{"compound": "ScVSi2", "space_group": "Pmma", "system": "at 7.5 GPa", "method": "GGA-PBEsol", "D(E) averaged from about 0.2 eV below to about 0.2 eV above E_F [states/eV per atom]": 0.887}
{"compound": "ordered Ga0.75Al0.25As", "space_group": "#115", "system": "+1% biaxial strain in the (001) plane", "method": "GGA-PBE", "theoretical minimum direct band gap [eV]": 0.393, "experiment": "Ga0.75Al0.25As (alloy, F-43m): band gap 1.81 eV (film, 300 K, direct, reflectivity)"}
{"compound": "WSSe", "system": "nanosheet, +4% uniaxial strain along a shortest lattice vector", "method": "r2SCAN meta-GGA", "in-plane lateral strain [%]": -0.938}
{"compound": "HfWN", "space_group": "Cm", "method": "PET-MAD-S 1.6 (machine-learned potential)", "arithmetic mean of the Voigt and Reuss shear moduli [GPa]": 117.9, "Young's modulus (Voigt–Reuss–Hill average) [GPa]": 308.1, "ν_VRH": 0.306, "polycrystalline longitudinal sound velocity [km s⁻¹]": 5.213, "shear sound speed (polycrystalline) [km s⁻¹]": 2.756, "Debye temperature (elastic) [K]": 386.0}
{"compound": "Ba4Se3O", "space_group": "#221", "method": "GGA-PBE", "volume per atom [Å^3/atom]": 33.9}
{"compound": "MnZnO2", "space_group": "#8", "method": "GGA-PBEsol", "formation enthalpy [eV per atom]": -1.40}
{"compound": "orthorhombic Cu2GeSe3", "space_group": "Imm2", "system": "+1% biaxial strain in the (001) plane", "method": "WC", "D(E) averaged from about 0.2 eV below to about 0.2 eV above E_F [states/eV per atom]": 0.163}
{"compound": "matlockite-type BaFBr", "space_group": "P4/nmm", "method": "PET-OMat-S+D3(BJ) (machine-learned potential)", "volume per atom [Å^3/atom]": 25.6, "experiment": "volume 25.20 Å³/atom (diffraction)"}
{"compound": "Al3BP4", "space_group": "#215", "method": "GGA-PBE", "volume per atom [Å^3/atom]": 18.3}
{"compound": "Ca2LaCP", "space_group": "#99", "system": "at 2 GPa", "method": "GGA-PBEsol", "D(E) averaged from about 0.2 eV below to about 0.2 eV above E_F [states/eV per atom]": 0.141}
{"compound": "wurtzite aluminum phosphide", "method": "GGA-PBEsol", "lowest optical-branch frequency at the BZ center (negative for an imaginary mode) [1/cm]": 99.09, "one-third of the trace of the high-frequency dielectric tensor": 8.410, "experiment": "AlP (zincblende, F-43m): electronic permittivity 7.6 (300 K)"}
{"compound": "K4ZnP2", "space_group": "#20", "system": "+4.5% biaxial strain in the (001) plane, other dimensions held", "method": "DFT-LDA", "remark": "doubtful", "directional harmonic mean hole mass ⟨1/m_h*⟩⁻¹ [m0]": 1.284}
{"compound": "Hg2SeTe", "space_group": "R3m", "method": "optB88-vdW", "theoretical E_gap [eV]": 0.00}
{"compound": "TiHf2TaSi4", "space_group": "#47", "method": "MACE-MPA-0 (machine-learned potential)", "arithmetic mean of the Voigt and Reuss shear moduli [GPa]": 45.22, "Young's modulus (Voigt–Reuss–Hill average) [GPa]": 121.7}
{"compound": "CsCl-type TiAu", "method": "EAM (force field)", "volume per atom [Å^3/atom]": 18.1, "experiment": "volume 17.23 Å³/atom (diffraction)"}
{"compound": "ordered Sn0.5Si1.5GeC", "space_group": "#8", "system": "-2% uniaxial strain along [100]", "method": "GGA-PBE", "volume per atom [Å^3/atom]": 16.9}
{"compound": "rock-salt aluminum arsenide", "method": "GFN1-xTB (tight binding)", "volume per atom [Å^3/atom]": 16.6, "experiment": "AlAs (F-43m): volume 22.67 Å³/atom (diffraction)"}
{"compound": "SnGeO4", "space_group": "Cmmm", "method": "TPSS", "theoretical minimum direct band gap [eV]": 0.838}
{"compound": "LaSc2FeO6", "space_group": "#155", "method": "GGA-PBE", "formation enthalpy [eV per atom]": -2.81}
{"compound": "Zr3Ti4N7", "space_group": "#160", "method": "MACE-MPA-0 (machine-learned potential)", "elastic stiffness coefficient c44 [GPa]": 156.4}
{"compound": "SnHfN2", "space_group": "#46", "method": "PET-OMAD-S (machine-learned potential)", "volume per atom [Å^3/atom]": 16.6}
{"compound": "Cu3In5", "space_group": "#6", "system": "-1.5% biaxial strain in the (001) plane", "method": "GGA-PBEsol", "maximum first-shell bond length around copper [angstrom]": 3.279, "out-of-plane strain ε_⊥ for the (001) orientation [%]": 1.794}
{"compound": "Tl9Sb2AsS9", "space_group": "P3m1", "system": "+3% biaxial strain in the (11-20) plane", "method": "RPBE", "m_e* [m0]": 0.71}
{"compound": "VSnPtSe6", "space_group": "#156", "method": "rev-vdW-DF2", "cell length a [angstrom]": 3.721, "lattice constant c [angstrom]": 16.91, "crystallographic density D_x [g/cm³]": 6.870, "⟨d_NN⟩ [angstrom]": 2.596, "shortest Pt nearest-neighbour distance [angstrom]": 2.520, "maximum first-shell bond length around platinum [angstrom]": 2.527}